Simulation summary

formula, symmetry, system, theory, remark, result, expt.
orthorhombic OsOI2, Immm, -, LDA, doubtful: it includes the strain energy of another functional's geometry, formation energy -0.69 eV/atom, -
tetragonal MgZnCdSnSe4, I-4, -, MACE-MPA-0 (machine-learned potential), -, formation energy -0.65 eV/atom, -
cubic RhAsTe, P213, -, MS2, -, calculated band gap 0.67 eV, -
Er2BiTe, R-3m, at 1.5 GPa, GGA-PBEsol, -, calculated band gap 0.00 eV, -
tetragonal Rb6Au4BrCl, I4/mmm, -, vdW-DF-C09, -, hole mass (harmonic mean over directions) 0.255 m_e, -
orthorhombic Be4SO3, Amm2, -, GGA-PBEsol, -, mean electronic relative permittivity 3.945; long-wavelength refractive index (mean over directions) 1.986, -
hexagonal WNbCSn, P-6m2, -, PET-MAD-S 1.6 (machine-learned potential), -, formation energy -0.14 eV/atom, -
orthorhombic ordered W0.75Mo0.25Ta2, Immm, -, r²SCAN, -, lattice constant a 4.597 Å; lattice constant b 6.513 Å; lattice constant c 13.76 Å; density 16.89 g/cm³; mean distance to the nearest neighbour 2.793 Å; shortest distance from W to its first shell of neighbours 2.798 Å, -
rhombohedral lithium tantalum nitride LiTaN2, R-3m, -, r²SCAN, -, volume 10.4 Å³/atom, -
RuPdP, F-43m, -, PET-OMAD-S (machine-learned potential), -, bulk modulus 223 GPa, -
orthorhombic V5Ru intermetallic, Cmmm, -, HSE, -, lowest optical phonon at the zone centre (negative if imaginary) 196.6 cm⁻¹, -
tetragonal strontium palladium phosphide SrPd2P4, I4/mmm, -, PET-OMat-S (machine-learned potential), -, volume 19.7 Å³/atom, -
tetragonal ZrAuRh intermetallic, I4mm, -, SevenNet-0 (machine-learned potential), -, volume 18.0 Å³/atom, -
tetragonal indium gallium antimonide In5Ga2Sb7, I-4m2, -, GGA-PBEsol, -, bulk modulus 45 GPa, -
monoclinic calcium lanthanum tantalum oxide Ca2LaTaO6, C2/m, -, HSE, -, calculated band gap 4.93 eV, -
orthorhombic InRuIrSn intermetallic, Imm2, -, r2SCAN+SOC, -, volume 16.6 Å³/atom, -
orthorhombic zirconium tin oxide ZrSnO4, Cmmm, -, r²SCAN, without LO-TO splitting, highest zone-center phonon 765 cm-1, -
orthorhombic Hf2PtAu intermetallic, Cmmm, -, GGA-PBEsol, doubtful: it relaxed to a cell whose proportions differ from the given one's by over 8%, formation energy -0.69 eV/atom, -
Na5InO4, C2/m, -, WC, doubtful, hole mass (harmonic mean over directions) 2.010 m_e, -
trigonal GeSe, P3m1, -, rVV10, doubtful: it relaxed to a cell whose proportions differ from the given one's by over 8%; without LO-TO splitting, highest zone-center phonon 229 cm-1, "GeSe (gamma, hexagonal layered, P63mc): highest zone-centre phonon 269 cm⁻¹ (Raman spectroscopy)"
tetragonal Ti3Ru2Au intermetallic, P4/mmm, -, HSE, -, volume 15.2 Å³/atom, -
tetragonal La2Rh4NiPdB2, I4/mmm, uniaxially strained by -1.5% along [001], r2SCAN+rVV10+SOC, -, volume 15.0 Å³/atom, -
kesterite-type Cu2ZnSnSe4, -, "-3% [001] uniaxial strain, lateral dimensions fixed", HSE, -, calculated smallest direct gap 0.804 eV, "unstrained Cu2ZnSnSe4 (kesterite, I-4): band gap 1.05 eV (300 K, direct)"
MgMnPt2, Pmmm, -, PBEsol+DMFT, -, largest lasting moment of a d shell in the paramagnet 3.950 μB; largest instantaneous moment of a d shell 4.042 μB, -